{"compound": "monoclinic Ba₃Zn₂As₄", "space_group": "C2/m, #12", "system": "at the lattice parameters of Ba₃Zn₂P₄", "method": "GGA-PBEsol", "remark": "without LO-TO splitting", "top optical phonon [cm-1]": 265}
{"compound": "rhombohedral Ca₂AuZn₃", "space_group": "R3̄m, #166", "method": "HSEsol+SOC", "volume [Å³/atom]": 19.7}
{"compound": "B20 NiSi", "space_group": "P2₁3, #198", "system": "+1.2% strain applied along the [001] axis", "method": "PET-MAD-S 1.6 (machine-learned potential)", "remark": "without LO-TO splitting", "top optical phonon [cm-1]": 385, "experimental value": "NiSi (Pnma): highest zone-centre phonon = 398 cm⁻¹ (film, Raman scattering at room temperature)"}
{"compound": "tetragonal B₃N₂P", "space_group": "I4̄m2, #119", "system": "under 12 GPa pressure", "method": "GGA-PBEsol", "volume [Å³/atom]": 7.3}
{"compound": "InGaAl2N3Sb", "space_group": "Pm", "method": "GGA-PBEsol", "density [g/cm³]": 4.976, "mean distance to the nearest neighbour [Å]": 2.014, "lattice constant a [Å]": 5.189, "lattice constant b [Å]": 3.160, "lattice constant c [Å]": 8.189, "β of the conventional cell [°]": 90.97}
{"compound": "orthorhombic Li₂GeO₃", "space_group": "Cmc2₁, #36", "system": "at the lattice parameters of Li₂SiO₃", "method": "HSE06", "calculated smallest direct gap [eV]": 5.865, "experimental value": "unstrained Li2GeO3 (Cmc21): optical gap = 6.0 eV"}
{"compound": "trigonal CaCd₅As₄", "space_group": "P3̄m1, #164", "system": "at the lattice parameters of CaMg₅As₄", "method": "GGA-PBEsol", "density of states within about 0.2 eV of the Fermi level [states/eV per atom]": 0.156}
{"compound": "Ta4WMoAg2", "space_group": "Amm2", "method": "GGA-PBEsol", "volume [Å³/atom]": 16.9}
{"compound": "trigonal CdTiSeO₆", "space_group": "P312, #149", "method": "PET-OMAD-S+D3(BJ) (machine-learned potential)", "elastic constant C44 [GPa]": 37.20, "Poisson's ratio (Hill average)": 0.329, "longitudinal speed of sound in a polycrystal [km/s]": 6.090, "transverse speed of sound in a polycrystal [km/s]": 3.078, "elastic Debye temperature [K]": 458.0}
{"compound": "cubic CaPbF₆", "space_group": "Fm3̄m, #225", "system": "under 4 GPa pressure", "method": "r²SCAN", "lattice constant a [Å]": 8.452, "density [g/cm³]": 3.975, "mean distance to the nearest neighbour [Å]": 2.061, "shortest distance from F to its first shell of neighbours [Å]": 2.044, "longest distance from F to its first shell of neighbours [Å]": 2.182, "change in volume [%]": -5.804, "experimental value": "CaPbF6 (Fm-3m) at ambient pressure: a = 8.476 Å (diffraction)"}
{"compound": "orthorhombic Mo₂Ru₂CoIrSi₆", "space_group": "Fmm2, #42", "method": "HSE06", "energy of formation [eV/atom]": -0.34}
{"compound": "half-Heusler NbRuSb", "space_group": "F-43m", "method": "GGA-PBEsol", "lowest optical phonon at the zone centre (negative if imaginary) [cm⁻¹]": 188.6, "mean electronic relative permittivity": 22.59, "mean lattice thermal conductivity at 300 K [W/(m K)]": 22.48, "mean lattice thermal conductivity at 300 K with a single isotope of each element [W/(m K)]": 23.18, "long-wavelength refractive index (mean over directions)": 4.752, "birefringence (extraordinary less ordinary index)": 0.000}
{"compound": "rhombohedral LiAuF₂", "space_group": "R3̄m, #166", "method": "r²SCAN", "calculated band gap [eV]": 1.25}
{"compound": "tetragonal VFePtPd", "space_group": "I4̄m2, #119", "method": "GGA-PBEsol", "remark": "doubtful", "volume [Å³/atom]": 13.4}
{"compound": "cubic AgSn₂", "space_group": "Fm3̄m, #225", "system": "-0.8% equibiaxial strain in (111)", "method": "PET-OMAD-S (machine-learned potential)", "volume [Å³/atom]": 24.7}
{"compound": "rhombohedral SrNi₂Al", "space_group": "R3̄m, #166", "method": "PET-OMat-S (machine-learned potential)", "shear modulus (Hill average) [GPa]": 28.23, "Young's modulus (Hill average) [GPa]": 73.18, "elastic constant C11 [GPa]": 135.9, "elastic constant C12 [GPa]": 58.79, "elastic constant C13 [GPa]": 22.22, "elastic constant C33 [GPa]": 86.98}
{"compound": "rhombohedral Sn₃PO₄F₃", "space_group": "R3, #146", "method": "GGA-PBEsol", "volume [Å³/atom]": 17.1, "experimental value": "volume = 17.34 Å³/atom (diffraction)"}
{"compound": "monoclinic CsPdCl₃", "space_group": "C2/m, #12", "method": "HSE06", "mean distance from the Cl site to its first shell of neighbours [Å]": 2.303}
{"compound": "In2O3", "space_group": "C2/m", "system": "+3% uniaxial strain along [100]", "method": "GGA-PBEsol", "volume [Å³/atom]": 12.4, "experimental value": "unstrained In2O3 (R-3c): volume = 12.61 Å³/atom (diffraction)"}
{"compound": "orthorhombic Ag₂CdSiS₂Se₂", "space_group": "Fmm2, #42", "method": "TASK", "calculated smallest direct gap [eV]": 1.989}
{"compound": "tetragonal TaNb₂Mo₂Rh", "space_group": "I4mm, #107", "method": "HSE06", "density of states within about 0.4 eV of the Fermi level [states/eV per atom]": 0.470}
{"compound": "tetragonal NaCa₂SbO", "space_group": "P4/mmm, #123", "method": "SOGGA", "energy of formation [eV/atom]": -1.63}
{"compound": "tetragonal GdSnN", "space_group": "P4/nmm, #129", "system": "under 2 GPa pressure", "method": "PBEsol+SOC", "density of states within about 0.2 eV of the Fermi level [states/eV per atom]": 0.478, "largest spin moment on one atom [μB]": 6.648, "largest orbital moment on one atom, in size [μB]": 0.010}
{"compound": "tetragonal V₄TiC₄", "space_group": "I4/m, #87", "method": "HSEsol+SOC", "calculated band gap [eV]": 0.00}
{"compound": "Mn2GaC", "space_group": "C2/m", "method": "GGA-PBEsol", "remark": "doubtful: it relaxed to a cell whose proportions differ from the given one's by over 8%", "elastic constant C12 [GPa]": 137.8, "elastic constant C13 [GPa]": 117.9, "elastic constant C33 [GPa]": 304.7, "elastic constant C44 [GPa]": 59.36, "largest spin moment on one atom [μB]": 1.656, "Poisson's ratio (Hill average)": 0.323, "experimental value": "Mn2GaC (P63/mmc): ordered moment = 1.51 μB (film, 150 nm, for Mn, 300 K, neutron diffraction)"}
{"compound": "tetragonal CsKNa₂S₂", "space_group": "P4mm, #99", "method": "r²SCAN", "lattice constant a [Å]": 4.693, "lattice constant c [Å]": 7.702, "density [g/cm³]": 2.761, "mean distance to the nearest neighbour [Å]": 3.020}
{"compound": "tetragonal SrTiO₃", "space_group": "I4/mcm, #140", "method": "LDA", "energy of formation [eV/atom]": -3.60, "experimental value": "SrTiO3 (Pm-3m): formation enthalpy = -3.463 eV/atom (298 K, Kubaschewski's thermochemical tables)"}
{"compound": "tetragonal In₄GeP₂S", "space_group": "I4̄2m, #121", "method": "PET-MAD-S 1.6 (machine-learned potential)", "bulk modulus [GPa]": 57}
{"compound": "cubic RuPdGaAl", "space_group": "F4̄3m, #216", "method": "HSE06", "remark": "without LO-TO splitting", "top optical phonon [cm-1]": 288}
{"compound": "epsilon-Ti₂N", "space_group": "P4₂/mnm, #136", "method": "r2SCAN+SOC", "volume [Å³/atom]": 12.3, "experimental value": "volume = 12.37 Å³/atom (diffraction)"}
{"compound": "trigonal CsCdSbCl₆", "space_group": "P312, #149", "method": "DD-RSH-CAM", "calculated smallest direct gap [eV]": 5.922}
{"compound": "orthorhombic CaCdSi", "space_group": "Cmcm, #63", "method": "PET-MAD-S 1.6 (machine-learned potential)", "volume [Å³/atom]": 23.7}